DFT (PBEsol) run on Ti₂FeNiPbSb [R3m] finished: shear modulus = 52 GPa, Young's modulus = 138 GPa
r²SCAN+rVV10 run on OsSbTe [P21/c] finished: shear modulus = 92 GPa, Young's modulus = 225 GPa
r²SCAN+rVV10 run on Rb₂NiCr₂Te₄ [Fmmm] finished: shear modulus = 10 GPa, Young's modulus = 26 GPa
r²SCAN+rVV10 run on SrAgScTe₃ [Cmcm] finished: shear modulus = 20 GPa, Young's modulus = 52 GPa
r²SCAN+U run on MnInF₃ [P2₁3] finished: shear modulus = 19 GPa, Young's modulus = 52 GPa
r2SCAN meta-GGA run on ScNiCuGa [F-43m] finished: shear modulus = 40 GPa, Young's modulus = 110 GPa
r2SCAN meta-GGA run on Mg4NiO5 [I4/m] finished: shear modulus = 129 GPa, Young's modulus = 310 GPa
r2SCAN meta-GGA run on HfZr3C2 [P-3m1] finished: shear modulus = 53 GPa, Young's modulus = 139 GPa
DFT (PBEsol) run on Fe₂Ti₄N₃ [P4/mmm] finished: shear modulus = 173 GPa, Young's modulus = 428 GPa
r2SCAN meta-GGA run on AgNbO3 [C2/c] finished: shear modulus = 14 GPa, Young's modulus = 37 GPa
r2SCAN meta-GGA run on Mn₂CoGa [Imm2] finished: shear modulus = 78 GPa, Young's modulus = 190 GPa
r2SCAN meta-GGA run on ordered Zr₀.₅Ti₀.₅O₂ [C2/c] finished: shear modulus = 94 GPa, Young's modulus = 247 GPa [experiment: Zr0.5Ti0.5O2 (alloy, Pbcn): Young's modulus = 161 GPa (impulse excitation on ceramics of several porosities)]
r2SCAN meta-GGA run on Ni₆MnFe₂Si₃O₁₆ [R3m] finished: shear modulus = 89 GPa, Young's modulus = 234 GPa
r2SCAN meta-GGA run on lithium metaborate [Pna2₁] finished: shear modulus = 123 GPa, Young's modulus = 298 GPa
r²SCAN+U+rVV10 run on CuCrF₈ [Cmcm] finished: shear modulus = 10 GPa, Young's modulus = 26 GPa
r2SCAN meta-GGA run on Y₂Mn₃Ru₃Al₂B₂ [Cm] finished: shear modulus = 61 GPa, Young's modulus = 155 GPa
r2SCAN meta-GGA run on CaCu₃Ge₂V₂O₁₂ [Pn-3] finished: shear modulus = 127 GPa, Young's modulus = 324 GPa
r2SCAN meta-GGA run on FePd₂Be₃ [P4/mmm] finished: shear modulus = 75 GPa, Young's modulus = 196 GPa
DFT (PBEsol) run on Sc₃ZrCo₃Pd₄Sn₄ [R3m] finished: shear modulus = 47 GPa, Young's modulus = 126 GPa
r²SCAN+U run on Ni2PtF6 [P42/mnm] finished: shear modulus = 19 GPa, Young's modulus = 53 GPa
r²SCAN+rVV10 run on AgMgZnInTe₄ [I-4] finished: shear modulus = 16 GPa, Young's modulus = 42 GPa
DFT (PBEsol) run on Nb₃N [C222₁] finished: shear modulus = 71 GPa, Young's modulus = 192 GPa
r²SCAN+rVV10 run on CrPoBr [P2₁/m] finished: shear modulus = 14 GPa, Young's modulus = 37 GPa
r2SCAN meta-GGA run on Ag10W3O14 [P2] finished: shear modulus = 26 GPa, Young's modulus = 70 GPa